Calculations on Mn3Rh2Se8 in #12 with MACE-MPA-0 (machine-learned potential) (remark: not the ground state) yield an incompressibility of 39 GPa.

With PET-OMat-S+D3(BJ) (machine-learned potential), we obtain for HgCd2SSe2 in #1 an incompressibility of 52 GPa.

Calculations on RbTlIn2I2Cl2 in #10 with optB88-vdW yield an incompressibility of 17 GPa.

Calculations on SrPdZnGe2 in I-4m2 with MACE-MPA-0 (machine-learned potential) yield an incompressibility of 66 GPa.

With PET-OMat-S (machine-learned potential), we obtain for LiScZrCoCu2Al3 in #6 an incompressibility of 93 GPa.

With SevenNet-0 (machine-learned potential), we obtain for Si6CSn4Ge in #1 an incompressibility of 66 GPa.

Calculations on Al4Sb3P in #215 with HSE yield an incompressibility of 62 GPa.

With SevenNet-0 (machine-learned potential), we obtain for MgCr5TeSe7 in #160 an incompressibility of 64 GPa.

With PET-OMat-S (machine-learned potential), we obtain for Ta8Pd in I4/mmm an incompressibility of 192 GPa.

Calculations on CuSn4 in #68 with GGA-PBEsol yield an incompressibility of 61 GPa.

Calculations on CoPt2Ni9 in #164 with GGA-PBEsol yield an incompressibility of 238 GPa.

Calculations on Lu3ScC2F4 in Cm with HSE yield an incompressibility of 90 GPa.

Calculations on AlGaGe4Sb2 in #82 with PET-OMat-S (machine-learned potential) yield an incompressibility of 47 GPa.

With GGA-PBEsol, we obtain for Hf2TaRu in #123 an incompressibility of 174 GPa.

Calculations on Fe10CoPd in C2/m with GGA-PBEsol yield an incompressibility of 189 GPa.

With GGA-PBEsol, we obtain for A-type Lu2O3 an incompressibility of 163 GPa. Experiment gives Lu2O3 (Mn2O3 type, Ia-3) a bulk modulus of 138.96 GPa (polycrystal, 293 K, isothermal, 96% dense, resonance).

Calculations on TiRh2Ge in #139 with r²SCAN yield an incompressibility of 222 GPa.

Calculations on rock-salt VN in #225 with optPBE-vdW yield an incompressibility of 310 GPa. In experiments on VN (Fm-3m), the bulk modulus is 267.7 GPa (film, from elastic constants measured by line-focus acoustic microscopy).

With PET-OMat-S (machine-learned potential), we obtain for Ti4Mn2Rh4Au2AlGa3 in #42 an incompressibility of 172 GPa.

With GGA-PBEsol, we obtain for Zr6TeSe5 in #189 an incompressibility of 125 GPa.

Calculations on Cs2Ni3Te4 in #69 with PET-OMat-S (machine-learned potential) yield an incompressibility of 16 GPa.

Calculations on FeNi4Al3 in Cmmm with EAM (force field) (remark: not the ground state) yield an incompressibility of 101 GPa.

With r²SCAN, we obtain for CsK2Cr3Te6 in C2/m an incompressibility of 35 GPa.

With SG4, we obtain for ThCuAsO in #129 an incompressibility of 142 GPa.

With PET-OMat-S (machine-learned potential), we obtain for Y4RuNi3 in #123 an incompressibility of 87 GPa.

Calculations on Sc6InGaAl4N12 in #8 with MACE-MPA-0 (machine-learned potential) yield an incompressibility of 151 GPa.

With PET-OMat-S (machine-learned potential), we obtain for TiCoGe2 in #129 an incompressibility of 121 GPa.

With rVV10, we obtain for Pt3NiO8 in R-3m an incompressibility of 82 GPa.

Calculations on La8AgSn2 in #12 with GGA-PBEsol yield an incompressibility of 37 GPa.

With PET-MAD-S 1.6+D3(BJ) (machine-learned potential), we obtain for SrPtTe in #63 an incompressibility of 68 GPa.

Calculations on LaSi in #63 with MACE-MPA-0 (machine-learned potential) yield an incompressibility of 61 GPa.

With GGA-PBEsol, we obtain for PtPS in P213 an incompressibility of 152 GPa.